Simulation summary

Ca6Cr2O (Fm-3m); r2SCAN meta-GGA (remark: not the ground state); volume: 28.3 Å³/atom
GaB5N3P3 (Cm, no. 8); r2SCAN meta-GGA; volume: 9.9 Å³/atom
HfCoGa2 (Cmcm); SevenNet-0 (machine-learned potential); volume: 15.3 Å³/atom [lab value: HfCoGa2 (I4mm): volume = 15.17 Å³/atom (diffraction)]
Ti3Se4 (C2/m, no. 12), at 4 GPa; MACE-MPA-0 (machine-learned potential); volume: 18.9 Å³/atom